Simulation summary

| Formula | Symmetry | Case | Method | Remark | Result | measured |
|---|---|---|---|---|---|---|
| AgMg2AlTe4 | Pmn21 | - | HSE06+D3 | - | volume per atom 30.7 Å^3/atom | - |
| Ca2BiVO6 | Cmc21 | - | Boltzmann equation in r²SCAN | - | r2SCAN BTE coherent share of κ_lat at 300 K 23.79 %; lattice thermal conductivity anisotropy ratio κ_max/κ_min at 300 K (BTE, r2SCAN) 2.51; smallest principal value of the lattice thermal conductivity tensor at 300 K from the Boltzmann transport equation with r²SCAN 0.98 W/m·K; mean phonon Γ/ω at 300 K (r2SCAN BTE) 3.89 %; average κL at 300 K (BTE, r2SCAN) 1.66 W/m·K | - |
| trigonal Mg4Ti2O5N | P-3m1, #164 | - | r²SCAN, from the optical spectrum | - | free-carrier plasma energy 3.58 eV | - |
| monoclinic Tb3HfS6 | P21/m, #11 | - | r²SCAN+rVV10 | - | modulus of rigidity (G) 56 GPa; elastic modulus (E) 142 GPa | - |
| orthorhombic HfSnS3 | Pnma, #62 | - | HSE06+D3 | - | volume per atom 22.4 Å^3/atom | volume = 23.42 Å³/atom (diffraction) |
| trigonal Ag2GaAlO4 | P-3m1, #164 | - | r2SCAN meta-GGA | - | calculated VBM–CBM gap 1.49 eV | - |
| hexagonal CaO (burnt lime) | P63/mmc, #194 | (10-10) slab | r2SCAN meta-GGA | - | surface energy 0.84 J/m2 | CaO (Fm-3m): mean surface energy = 1.31 J/m² (298 K, surface enthalpy) |
| monoclinic Ba2Sr(BO3)2 | C2/c, #15 | - | r²SCAN0 | without LO-TO splitting | highest-frequency Γ mode without LO–TO splitting 1281 cm-1 | - |
| triclinic Zn5Be4Fe3Si6O24 | P1, #1 | - | r²SCAN+U | the magnetic order is undecided | magnetic moment per atom 0.10 μB per atom | - |
| tetragonal Al2Te5 | I4/m, #87 | - | r²SCAN+rVV10 with the gap of HSE06, with independent particles | - | k_film(365 nm) 2.33; thin-film refractive index (n) at λ = 365 nm 2.89 | - |
| tetragonal GdYH2O2 | P4/nmm, #129 | - | Boltzmann equation in r²SCAN | - | r2SCAN BTE coherent share of κ_lat at 300 K 2.93 %; mean phonon Γ/ω at 300 K (r2SCAN BTE) 1.68 % | - |
| cubic Pd6ThO8 | Fm-3m, #225 | temperature: 300, mass of: Th, mass: 140.1 | Boltzmann equation in r²SCAN, with Th's mass set to 140.1 | - | relative coherence contribution to the lattice thermal conductivity at 300 K (BTE, r2SCAN, one element's mass changed) 0.94 %; 4-phonon to total scattering rate ratio τ_4ph⁻¹/τ_tot⁻¹ for heat-carrying modes with one element's mass rescaled (phonon BTE, r2SCAN, 300 K) 5.0 %; Λ50 at 300 K (phonon BTE, r2SCAN, mass of one element changed) 187.3 nm; κph,a (300 K, r2SCAN BTE, modified mass for one atomic species) 37.16 W/m·K; κL along b at 300 K (r2SCAN, phonon BTE, modified mass for one element) 37.16 W/m·K; lattice thermal conductivity along the c axis at 300 K (BTE, r2SCAN, one element's mass modified) 37.16 W/m·K | - |
| Ta3O2 | P4/mmm | (001) surface | r2SCAN meta-GGA | - | surface energy 1.75 J/m2 | - |
| CoFe2N3 | Imm2 | (101) surface | r2SCAN meta-GGA | - | surface energy 1.32 J/m2 | - |
| orthorhombic K2FeGeO4 | Pca21, #29 | - | r²SCAN+U | - | volume per atom 15.6 Å^3/atom | - |
| SnTa2O6 | C2/c | - | r²SCANh | - | calculated lowest direct bandgap 3.06 eV; calculated band gap including spin-orbit coupling 3.00 eV; ρ 8.25 g/cm^3; ΔE vs. competing phases -23 meV/atom | - |
| tetragonal Pb2FeTaO6 (lead ferrotantalate) | I4mm, #107 | (213) slab | r2SCAN meta-GGA | may be polar | surface energy 0.90 J/m2 | - |
| monoclinic CoRuSi2 | P21, #4 | - | r2SCAN meta-GGA | the magnetic order is undecided | lowest energy among non-FM spin configurations, referenced to FM -1 meV per magnetic atom | - |
| monoclinic Fr2Si4O9 | C2/m, #12 | - | r2SCAN meta-GGA | - | magnetic moment per atom 0.00 μB per atom | - |
| triclinic (B2P3H12)(BF4) | P1, #1 | - | r²SCAN+rVV10 | - | formation energy from the elements -0.84 eV/atom | - |
| YAH (yttrium monoaluminate) | - | - | DD-r²SCANH with spin-orbit coupling | - | lowest direct band-to-band transition energy minus band gap in DD-r2SCANH 0.36 eV | - |
| tetragonal SrSmNiO4 | I4mm, #107 | double counting: following, bands: r2scan, kelvin: 600 | r²SCAN+DMFT at 600 K, paramagnetic, with an assumed rate for phonons | - | DMFT resistivity at 600 K 197 micro-ohm cm | - |
| orthorhombic GaTeI | Pmn21, #31 | - | HSE06+D3 | - | calculated VBM–CBM gap 2.25 eV | - |
| monoclinic Na3Li3Lu4O9 | P21/m, #11 | - | r²SCAN, on the structure from HSE06 | - | high-frequency dielectric constant calculated with r2SCAN 3.36 | - |